DFT results

Crystal & Symmetry & System & Theory & Remark & Result & observed \\
\hline
Ti-Mo-Al compound Ti$_3$Mo$_3$Al$_4$ & Amm2 & - & PET-MAD-S 1.6 (machine-learned potential) & - & Hill-averaged shear modulus G$_H$ 105.1 GPa; aggregate Young's modulus Y (VRH) 255.4 GPa & - \\
titanium oxide TiO$_2$ & P6$_2$22 & - & PBE & doubtful & E$_f$ -3.0 eV atom⁻¹ & TiO2 (rutile, P42/mnm): formation enthalpy -944.75 kJ/mol (298.15 K, oxygen combustion calorimetry) \\
Hf$_2$O$_8$SiTi & Cmm2 & (100) in-plane biaxial strain of -2% & PBE & - & cell volume per atom 11 Å³ per atom & - \\
double perovskite Ba2FeMoO6 & - & uniaxial ε_[111] = +1.5%, ε⊥ = 0 & PBEsol & - & magnetic moment per atom 0.4 μB/atom & unstrained Ba2FeMoO6 (Fm-3m): saturation moment per atom 0.39 μB (powder, 5 K, SQUID magnetometry at 5 T) \\
tungsten nitride WN & P6$_3$mc & (0001) in-plane biaxial strain of -1.2% & PET-MAD-S 1.6 (machine-learned potential) & without LO-TO splitting & top zone-centre optical mode 698 cm^-1 & - \\
lanthanum nickel zinc antimonide La$_2$NiZnSb$_4$ & P-4m2 & 8 GPa & PBEsol & - & volume change -8.537 % & - \\
Al$_6$BiSb$_5$ & P-4m2 & - & PBE & - & wavenumber of the lowest-lying optical phonon at the Brillouin zone centre (negative if imaginary) 38.56 cm^-1 & - \\
Al$_2$As$_4$Ga$_3$Sb & R3m & (0001) in-plane biaxial strain of -1.6% & PET-MAD-S 1.6 (machine-learned potential) & - & cell volume per atom 24 Å³ per atom & - \\
Pd-Cu-In compound Pd$_3$CuIn$_2$ & P-6m2 & 12 GPa & PBEsol & - & unit-cell edge length a 4.355 Å; unit-cell edge length c 5.420 Å; mass density 11.42 g/cc; mean nearest-neighbour (NN) spacing 2.564 Å; average distance from the Pd site to its first coordination shell 2.809 Å & - \\
hexagonal K$_3$Sb & - & - & PET-MAD-S 1.6 (machine-learned potential) & without LO-TO splitting & top zone-centre optical mode 135 cm^-1 & - \\
Br$_2$HfKP & P-6m2 & - & r2SCAN & - & cell volume per atom 31 Å³ per atom & - \\
CuRuCoNi & F-43m & - & r2SCAN & - & magnetic moment per atom 1.1 μB/atom & - \\
Ca$_2$O$_6$SiTi & Fm-3m & (001) in-plane biaxial strain of +4.5%, no out-of-plane cell relaxation & PBEsol & - & calculated E$_g$ 2.2 eV & - \\
Na3H6NbO7 & R3 & - & PBE0 & - & calculated minimum vertical band gap 7.143 eV & - \\
titanium hydride Ti$_4$H$_5$ & P-42m & (001) in-plane biaxial strain of +1.5% & SCAN & - & density of states within about 0.2 eV of the Fermi energy 0.529 states/eV per atom & - \\
yttrium gold aluminum selenide Y$_2$AuAlSe$_5$ & P3m1 & - & LDA & doubtful: it includes the strain energy of another functional's geometry & E$_f$ -1.1 eV atom⁻¹ & - \\
calcium zinc oxide CaZnO$_2$ & P3m1 & (11-20) in-plane biaxial strain of -3% & r2SCAN & - & calculated E$_g$ 2.1 eV & - \\
ZrWO5 & I4mm & - & PET-OMat-S (machine-learned potential) & - & cell volume per atom 20 Å³ per atom & - \\
zinc-blende CdS & F-43m & -3% biaxial strain in the (001) plane, other dimensions held & TPSS & - & calculated minimum vertical band gap 1.418 eV & unstrained CdS (zincblende, F-43m): band gap 2.4 eV (300 K, direct) \\
Ag & Fm-3m & uniaxial strain ε = +1.5% along [110] & MACE-MPA-0 (machine-learned potential) & - & cell volume per atom 18 Å³ per atom & unstrained Ag (Fm-3m): volume 17.05 Å³/atom (293 K, diffraction) \\
titanium rhenium sulfide TiReS$_4$ & - & free-standing 2D crystal & PBE & - & workfunction 5.8 eV & - \\
N$_2$OTaTi & Fmmm & - & PBEsol & - & mass density 8.025 g/cc; mean nearest-neighbour (NN) spacing 2.011 Å; unit-cell edge length a 7.385 Å; b-axis length 7.584 Å; unit-cell edge length c 8.065 Å; mean bond length between the Ti site and its 8 nearest neighbours 2.492 Å & - \\
CuAu-I ordered As$_2$GaIn & - & uniaxial strain ε = +3% along [110] & PBE & - & wavenumber of the lowest-lying optical phonon at the Brillouin zone centre (negative if imaginary) 59.32 cm^-1 & - \\
Mg-Ag-In compound MgAg$_2$In & Fm-3m & - & PBE & - & cell volume per atom 19 Å³ per atom & - \\